| compound | space group | system | method | remark | magnetic moment [μ_B/atom] | lab value |
|---|---|---|---|---|---|---|
| orthorhombic Au5 Ru1 | Cmmm, no. 65 | - | HSE06 | doubtful: the cell isn't fully relaxed | 0.40 | - |
| tetragonal molybdenum dioxide | - | - | MS2 | - | 0.67 | - |
| orthorhombic Ir2 O8 Ta1 V1 | Immm, no. 71 | - | N12 | - | 0.00 | - |
| tetragonal Al3 Fe1 Mn1 Zn1 | I4/mmm, no. 139 | - | PBEsol | - | 0.26 | - |
| tetragonal F2 Mn2 O1 Sr2 Te2 | I4/mmm, no. 139 | - | HSE06 | - | 0.00 | - |
| orthorhombic Co1 Cu2 Pt6 W3 | Cmmm, no. 65 | - | vdW-DF-cx+SOC | - | 0.19 | - |
| tetragonal Ag1 Eu1 F1 Se1 | P4/nmm, no. 129 | +3% strain along [110], no Poisson relaxation | SOGGA | - | 1.74 | - |
| orthorhombic Fe1 Ir6 Ru1 | Cmmm, no. 65 | - | PBEsol | not the ground state | 0.30 | - |
| orthorhombic Co3 Cu1 Ti4 | Pmmm, no. 47 | - | LDA | - | 0.00 | - |
| rhombohedral Cu1 F6 Mn1 | R-3, no. 148 | - | LDA | not the ground state; doubtful: the cell isn't fully relaxed | 0.49 | - |
| L21 TaCo2Ga | - | - | r²SCAN | - | 0.50 | - |
| monoclinic Mg2 N4 Ta1 V1 | P2/m, no. 10 | in the unit cell of Mg2TiTaN4 | r²SCAN | - | 0.24 | - |
| rhombohedral Al3 Pd1 Ti2 | R-3m, no. 166 | in the unit cell of Zr2PdAl3 | PBEsol+SOC | - | 0.31 | - |
| tetragonal Co1 Fe2 Ge1 | P4/mmm, no. 123 | - | HISS | - | 2.00 | Co1 Fe2 Ge1 (F-43m): saturation moment per atom = 1.25 μB (polycrystal, 5 K, SQUID magnetometry at 5 T) |
| tetragonal Cl4 Cs1 F2 K1 Mn1 | I-4m2, no. 119 | - | DD-r2SCANH | - | 0.33 | - |
| orthorhombic Ag1 Co1 Er1 | Imma, no. 74 | - | PBEsol | - | 1.11 | - |
| Cu2CdVS2Se2 | Fmm2 | - | HSE06 | - | 0.12 | - |
| CsCl-type cobalt monosilicide | Pm-3m, no. 221 | - | r²SCAN | - | 0.46 | - |
| trigonal Ag1 Cu1 F6 | P312, no. 149 | under +3.6% shear between [11-20] and [1-100] | r²SCAN | - | 0.00 | - |
| tetragonal Co2 Pd1 Sc3 | P4/mmm, no. 123 | - | r²SCAN | - | 0.15 | - |
| orthorhombic S8 Sn1 Ta2 V1 | Pmm2, no. 25 | - | rVV10 | doubtful | 0.14 | - |
| orthorhombic B2 Mn2 Rh1 | Cmmm, no. 65 | under +3% shear between [010] and [001] | PBEsol | - | 0.76 | - |
| MnCo2Al | Fm-3m | +1.6% biaxial strain in the (001) plane | PBEsol | - | 1.00 | unstrained MnCo2Al (Fm-3m): saturation moment per atom = 1 μB |
| cubic Al1 O6 Ru1 Sr2 | Fm-3m, no. 225 | +1% biaxial strain parallel to (001) | LDA | not the ground state | 0.17 | - |
| HgCrF6 | R-3 | - | r²SCAN | - | 0.25 | - |
| hexagonal InFeO3 | - | pressurized to 3 GPa | LDA | not the ground state | 0.51 | - |
| cubic Cd1 Cr4 Mn1 Se8 | F-43m, no. 216 | - | r²SCAN | - | 1.21 | - |
| trigonal Ag1 Co2 Ru1 | P3m1, no. 156 | - | r²SCAN | - | 0.85 | - |
| zinc-blende nickel mononitride | - | in the unit cell of MnN | LDA (VWN) | - | 0.00 | - |
| orthorhombic Fe1 Ni4 | Immm, no. 71 | +3% biaxial strain parallel to (100) | HSE06 | - | 1.31 | unstrained Ni0.8Fe0.2 (alloy, Fm-3m): saturation moment per atom = 1 μB |
| tetragonal Cu8 Mn1 | I4/mmm, no. 139 | - | r2SCAN+rVV10 | not the ground state | 0.48 | - |
| MgTaCo2 | P4/mmm | +0.8% biaxial strain in the (001) plane | r²SCAN | - | 0.33 | - |